* HKO3S in P-1, #2: MACE-MPA-0+D3(BJ) (machine-learned potential) atomic volume 14.1 A^3/atom
* Cu2GeZn2 in P-3m1, #164: r2SCAN meta-GGA atomic volume 14.4 A^3/atom
* AuMnS2 in P2/c, #13: DFT (PBEsol) atomic volume 16.3 A^3/atom
* Pb2S4SeSn4Te in Cm, #8, 2 + 2 superlattice: r2SCAN meta-GGA atomic volume 29.8 A^3/atom
* NbTaTl2Zn4 in P4/mmm, #123, 2 + 2 superlattice: r2SCAN meta-GGA atomic volume 17.1 A^3/atom
* CaNiPdGeSi in Pma2, 2 + 2 superlattice: MACE-MPA-0 (machine-learned potential) atomic volume 17.3 A^3/atom
* Nb2Ti in Cmcm, #63: HISS atomic volume 17.6 A^3/atom
* Sc2Ti2GaGe in P4mm, 1 + 1 superlattice: rSCAN atomic volume 18.8 A^3/atom
* hexagonal FeGe: r2SCAN meta-GGA (remark: doubtful) atomic volume 14.8 A^3/atom [experiment: FeGe (P213): volume = 12.89 Å³/atom (diffraction)]
* CTi2 in I4_1/amd, #141: BEEF-vdW atomic volume 13.4 A^3/atom
* CoFeIr4Mo2 in Pmmm, #47, 2 + 2 superlattice: MACE-MPA-0 (machine-learned potential) atomic volume 13.8 A^3/atom
* V2Ru3Ge2 in R3m: DFT (PBEsol) atomic volume 14.3 A^3/atom